{"formula": "cubic NbW3", "sg": "Pm-3n", "xc": "G0W0 from r2SCAN", "hot-electron lifetime at 2 eV (G0W0) [fs]": 12.1, "inelastic mean free path of electrons at 2 eV from one-shot GW [nm]": 4.7, "inelastic mean free path of electrons at 5 eV from one-shot GW [nm]": 0.8, "hot-hole lifetime at 2 eV (G0W0) [fs]": 6.7, "inelastic scattering length of holes at 2 eV in the G0W0 approximation [nm]": 1.6}
{"formula": "tetragonal PbBiZrNbO7", "sg": "P4_1", "case": "(112)-oriented surface", "xc": "r²SCAN", "specific surface energy [J m-2]": 0.84}
{"formula": "monoclinic Hf2Se3S3", "sg": "Pm", "xc": "r2SCAN+rVV10", "BTE-calculated LTC along the a axis at room temperature using r2SCAN [W m⁻¹ K⁻¹]": 7.06, "b-axis κl at room temperature obtained by solving the BTE with the r²SCAN functional [W m⁻¹ K⁻¹]": 16.47, "κL,c(300 K) from DFT (r2SCAN) + phonon BTE [W m⁻¹ K⁻¹]": 1.23, "κ-weighted median phonon MFP (r2SCAN, BTE, 300 K) [nm]": 72.0, "average lattice thermal conductivity κL at room temperature without isotope scattering (Boltzmann transport equation, r2SCAN) [W m⁻¹ K⁻¹]": 8.35, "4ph scattering rate Γ_4ph normalised by the total rate for heat-carrying modes at room temperature (BTE with r2SCAN force constants) [%]": 6.0}
{"formula": "tetragonal Ag2MgSiTe4", "sg": "I-42m", "xc": "HSE06", "computed band gap Eg [eV]": 1.43}
{"formula": "tetragonal YAu2O4", "sg": "I4_1/a", "xc": "r²SCAN", "magnetic moment per atom [μ_B/atom]": 0.00}
{"formula": "rhombohedral CuBe4CoO6", "sg": "R-3m", "case": "temperature: 300", "xc": "r2SCAN+U", "largest principal value of the r2SCAN+U BTE lattice thermal conductivity tensor at room temperature [W m⁻¹ K⁻¹]": 163.57, "κl,avg (300 K, isotopically pure, BTE, r²SCAN+U) [W m⁻¹ K⁻¹]": 125.90, "four-phonon scattering fraction for heat-carrying modes at room temperature from the Boltzmann transport equation with r2SCAN+U [%]": 5.9, "phonon mean free path at 50% cumulative lattice thermal conductivity at room temperature (BTE, r2SCAN+U) [nm]": 75.5, "lattice thermal conductivity along the a axis at room temperature from the Boltzmann transport equation with r2SCAN+U [W m⁻¹ K⁻¹]": 163.57, "r2SCAN+U phonon thermal conductivity in the b direction at room temperature from the Boltzmann transport equation [W m⁻¹ K⁻¹]": 163.57}
{"formula": "B19 AuCd", "xc": "r²SCAN", "density [g/cm3]": 13.65, "energy of cohesion [eV per atom]": 2.46, "N(EF) [per eV per atom]": 0.252, "experiment": "AuCd (trigonal, P31m): density 14.02 g/cm³ (298 K, X-ray density, X-ray diffraction)"}
{"formula": "tetragonal Al2SiO5", "sg": "I4_1/amd", "xc": "r²SCAN", "atomic volume [Å³ per atom]": 9.9, "experiment": "Al2SiO5 (P-1): volume 9.14 Å³/atom (diffraction)"}
{"formula": "rhombohedral CuVO3", "sg": "R3c", "xc": "Meep, on r2SCAN+U with the gap of HSE06", "wire grid polarizer contrast ratio at 248 nm [dB]": 34.0, "transmittance of the wire-grid polariser at a wavelength of 248 nm [%]": 43}
{"formula": "orthorhombic CdZnTeS", "sg": "Pmm2", "xc": "HSE06", "computed band gap Eg [eV]": 1.39}
{"formula": "Li2GeS3", "sg": "Imm2", "xc": "HSE06", "computed lowest direct bandgap [eV]": 2.40, "computed fundamental gap including spin–orbit effects [eV]": 2.36}
{"formula": "monoclinic LuTiTaO6", "sg": "P2_1/c", "case": "(120)-oriented surface", "xc": "r²SCAN", "specific surface energy [J m-2]": 1.34}
{"formula": "monoclinic AgCdGaTe3", "sg": "Cm", "xc": "r2SCAN+rVV10", "ΔEf [eV per atom]": -0.35}
{"formula": "trigonal GaGeAs", "sg": "P3m1", "xc": "r2SCAN+rVV10", "density [g/cm3]": 5.32, "signed distance to the hull of all other phases (positive above) [meV per atom]": 29, "energy of cohesion [eV per atom]": 3.65}
{"formula": "rhombohedral Sc2AsTe", "sg": "R-3m", "case": "(10-14)-oriented surface", "xc": "r²SCAN", "E_vac − EF [eV]": 3.64}
{"formula": "rhombohedral PdPt3Si4S4", "sg": "R3", "case": "start: r²SCAN, carriers: electrons", "xc": "G0W0 from r2SCAN, with spin-orbit coupling where it matters, averaged at 300 K, over all directions", "⟨me*⟩ (G₀W₀) [m_0]": 1.53}
{"formula": "tetragonal Cu5GaTe4", "sg": "I-42m", "case": "(110)-oriented surface", "xc": "r2SCAN+rVV10", "remark": "perhaps lowered by a distortion", "specific surface energy [J m-2]": 0.30}
{"formula": "rhombohedral Co2Sn3Te3", "sg": "R-3", "xc": "r²SCAN", "ΔEf [eV per atom]": -0.18}
{"formula": "BePd2S3", "sg": "I-4m2", "case": "temperature: 300", "xc": "r²SCAN", "κL,c(300 K) from DFT (r2SCAN) + phonon BTE [W m⁻¹ K⁻¹]": 20.26, "lattice thermal conductivity enhancement on isotopic purification at room temperature (r2SCAN) [%]": 9.3}
{"formula": "tetragonal TiBi4", "sg": "P4/mcc", "case": "(310)-oriented surface", "xc": "r2SCAN+rVV10", "E_vac − EF [eV]": 4.38}
{"formula": "tetragonal Ag2MgSnSe4", "sg": "I-4", "xc": "r²SCAN", "density [g/cm3]": 5.11, "signed distance to the hull of all other phases (positive above) [meV per atom]": -6, "energy of cohesion [eV per atom]": 3.20}
{"formula": "tetragonal Mg11HgAs8", "sg": "I4_1", "xc": "r2SCAN+rVV10", "K0 [GPa]": 54}
{"formula": "tetragonal KBaSr2Sc2W2O12", "sg": "P-4m2", "xc": "r2SCAN+rVV10", "density [g/cm3]": 6.39, "signed distance to the hull of all other phases (positive above) [meV per atom]": -9, "energy of cohesion [eV per atom]": 6.46, "N(EF) [per eV per atom]": 0.22}
{"formula": "trigonal CuRhTe2", "sg": "P-3m1", "xc": "r²SCAN", "density [g/cm3]": 8.58, "signed distance to the hull of all other phases (positive above) [meV per atom]": 109, "energy of cohesion [eV per atom]": 3.71, "N(EF) [per eV per atom]": 0.34}